{"compound": "SiSb2Se4", "space_group": "R-3m", "method": "LDA", "remark": "doubtful: it includes the strain energy of another functional's geometry", "ΔE_f [eV per atom]": -0.20}
{"compound": "Ca2Ga4SO7", "space_group": "#160", "method": "PBEsol", "ΔE_f [eV per atom]": -2.02}
{"compound": "LaPdIn2", "space_group": "#225", "method": "PET-OMAD-S (machine-learned potential)", "ΔE_f [eV per atom]": -0.48}
{"compound": "ScAlTa2O8", "space_group": "#44", "method": "r2SCAN", "ΔE_f [eV per atom]": -3.29}
{"compound": "SrSi2", "space_group": "#186", "observed": "SrSi2 (I41/amd): formation enthalpy -120.9 kJ/mol (298 K, Knudsen effusion mass spectrometry and weight loss)", "method": "PBEsol", "ΔE_f [eV per atom]": -0.39}
{"compound": "IrCu3", "space_group": "#47", "method": "PBEsol", "ΔE_f [eV per atom]": 0.14}
{"compound": "Au2CdSiS3Te", "space_group": "#8", "method": "PET-MAD-S 1.6 (machine-learned potential)", "ΔE_f [eV per atom]": -0.35}
{"compound": "ZrCo2Zn", "space_group": "#225", "method": "PET-OMat-S (machine-learned potential)", "ΔE_f [eV per atom]": -0.28}
{"compound": "SrGaAlTe4", "space_group": "#125", "method": "PET-OMat-S (machine-learned potential)", "ΔE_f [eV per atom]": -0.80}
{"compound": "Co2Pt8ZnCd", "space_group": "#139", "method": "HSE06", "ΔE_f [eV per atom]": -0.40}
{"compound": "K2NaAuO", "space_group": "P4/mmm", "method": "WC", "remark": "doubtful: it includes the strain energy of another functional's geometry", "ΔE_f [eV per atom]": -0.71}
{"compound": "SbAs3N4O4", "space_group": "#1", "method": "r2SCAN", "ΔE_f [eV per atom]": -0.17}